C3H6N4O (P21/c): theory against experiment

### Volume
| source | value | notes |
|---|---|---|
| expt. | 9.53 Å³/atom | 292 K, diffraction |
| r2SCAN+rVV10 | 8.75 Å³/atom | calculated |